- Cs₂NpB₂O₇ (C2/c, #15): r2SCAN V/N 17 A^3/atom
- Nb₃V₈Sn (P3m1, #156): r2SCAN V/N 15 A^3/atom
- Tl₂CaNb₂O₇ (C2/m, #12): r²SCAN+rVV10 V/N 15 A^3/atom
- RbNp₂Cl₁₁ (Ibam, #72): r²SCAN+U V/N 37 A^3/atom
- C13H9ClCu2N4 (P-1): r²SCAN+rVV10 V/N 11 A^3/atom
- AgNbO3 (Pbcm): r2SCAN V/N 12 A^3/atom [observed: volume = 12.15 Å³/atom (292 K, diffraction)]
- KTlHgSe₂ (Pccm, #49): r²SCAN+rVV10 V/N 42 A^3/atom
- Hf₃TiC₂As₂ (P3m1, #156): r2SCAN V/N 15 A^3/atom
- BeAl2Se4 (I-4): r2SCAN V/N 22 A^3/atom
- Al₅As₂PSe₃ (Pmm2, #25): r2SCAN V/N 24 A^3/atom
- LiCr2PaO8 (I-4m2): r2SCAN V/N 13 A^3/atom
- VMnRu₄Si₂ (R-3m, #166): r2SCAN V/N 13 A^3/atom